First-principles data

We ran GGA-PBEsol on Ni4SnSb (P4mm, No. 99) (+1.5% shear strain between [001] and [110]) and found that its density of electronic states g(E) within roughly 0.2 eV on either side of the Fermi level is 0.674 states/eV per atom, its strain energy is 0.469 meV/atom and its shear stress is 0.707 GPa.
When LaTaO4 (Pbca, No. 61) (+1.2% biaxial strain in the (001) plane) is calculated with HSE, the cell volume per atom is 14.0 Å3/atom. In experiments on unstrained LaTaO4 (Pbca), the volume is 13.66 Å³/atom (diffraction).